Computed values

| Formula | Space group | Case | experiment | Theory | Volume [Å³ per atom] |
|---|---|---|---|---|---|
| PbBrCl (lead bromochloride) | P4/nmm | - | - | r2SCAN | 30.1 |
| SrCaPd4P4 | Cmmm | - | - | AM05 | 16.8 |
| Al1 Mo3 | P4/mmm | - | - | PBEsol | 15.1 |
| fcc zirconium | - | - | Zr (Im-3m): volume = 23.72 Å³/atom (diffraction) | r2SCAN | 23.3 |
| α-tin | - | (001) in-plane biaxial strain of +4.5% | unstrained Sn (Fd-3m): volume = 34.19 Å³/atom (diffraction) | PBEsol | 36.1 |
| CuAu-ordered AlGaAs2 | P-4m2 | - | - | GFN1-xTB (tight binding) | 22.8 |
| B2 ruthenium aluminide | - | - | volume = 13.39 Å³/atom (diffraction) | WC | 13.3 |
| Al1 As2 In2 N1 | I-4m2 | - | - | r2SCAN | 21.8 |
| tetragonal SrC2 | I4/mmm | +1% uniaxial strain along [110] | unstrained SrC2 (I4/mmm): volume = 19.09 Å³/atom (diffraction) | r2SCAN | 19.3 |
| Be1 Se1 Te1 Zn1 | R3m | (0001) in-plane biaxial strain of -1% | - | PBEsol | 21.8 |
| hcp zinc | P63/mmc | under an applied pressure of 5 GPa | Zn (P63/mmc) at ambient pressure: volume = 15.21 Å³/atom (diffraction) | r2SCAN | 13.6 |
| Cd4TeSe3 | P-43m | - | - | bond-order (force field) | 29.1 |
| NaZnAs | P4/nmm | - | - | LDA | 19.1 |
| fluorite-type titanium hydride | - | - | volume = 7.25 Å³/atom (diffraction) | revPBE | 7.3 |
| Al4P3As | R3m | - | - | PBEsol | 21.1 |
| cubic lithium antimonide | - | ε_[111] = -0.75%, uniaxial | unstrained Li3Sb (Fm-3m): volume = 17.64 Å³/atom (diffraction) | PBEsol | 17.0 |
| antiperovskite Sc3SnC | - | - | - | PBEsol | 18.0 |
| rock-salt SrO | Fm-3m | -3% biaxial strain in the (001) plane | unstrained SrO (Fm-3m): volume = 17.01 Å³/atom (diffraction) | rigid-ion Morse (force field) | 16.2 |
| C2 Ca1 Cd1 O6 | R-3 | - | - | PBEsol | 11.8 |
| ordered K0.75Li0.25F | Pm-3m | - | - | r2SCAN | 17.1 |
| MoGeSi | I4mm | - | - | PBE | 14.5 |
| anatase titanium dioxide | - | under an applied pressure of 4.5 GPa | TiO2 (I41/amd) at ambient pressure: volume = 11.37 Å³/atom (298 K, diffraction) | Buckingham (force field) | 11.0 |
| rocksalt zirconium monophosphide | - | - | volume = 18.30 Å³/atom (diffraction) | LDA | 17.6 |
| Cu1 Ru2 | P-3m1 | - | - | r2SCAN+rVV10 | 13.1 |